Calculated properties

crystal, space group, case, method, mean atomic volume [Å^3/atom], lab value
NbS2, P-3m1, +1% equibiaxial strain in (0001), PBE+D3(BJ), 18, -
ScCr2, P6_3/mmc, -, DFT-PBEsol, 14, -
Ga2InAs2Sb, Cm, -, PET-OMat-S (machine-learned potential), 28, -
S, P3_221, -, rev-vdW-DF2, 23, S (Fddd): volume = 25.32 Å³/atom (diffraction)
In3GaAl2Sb6, Cm, -1.2% uniaxial strain along [100], DFT-PBEsol, 32, -
Al3B5Sb8, P3m1, -, r²SCAN+D3(BJ), 21, -
Ru4Ir, Cm, uniaxial strain ∥ [010]: +1.5%, MACE-MPA-0 (machine-learned potential), 14, -
CdPbS2, P-4m2, -, DFT (LDA), 28, -